DFT results

MoSi2-type AlCr2 was studied in LDA (remark: without LO-TO splitting), where its ω_max(Γ) equals 403 cm-1.
ferroelectric NaNO2 (+1.6% axial strain along [010] at fixed cross-section) was studied in PBE (remark: without LO-TO splitting), where its ω_max(Γ) equals 1287 cm-1. In experiments on unstrained NaNO2 (Imm2), the highest zone-centre phonon is 1327 cm⁻¹ (powder, Raman).
Sn2ZrGeO8 (Pmm2) was studied in SevenNet-0 (machine-learned potential) (remark: without LO-TO splitting), where its ω_max(Γ) equals 712 cm-1.
ordered Sn0.5Ge0.25Si0.25O2 (I-4, no. 82) was studied in rigid-ion Morse (force field) (remark: without LO-TO splitting), where its ω_max(Γ) equals 884 cm-1.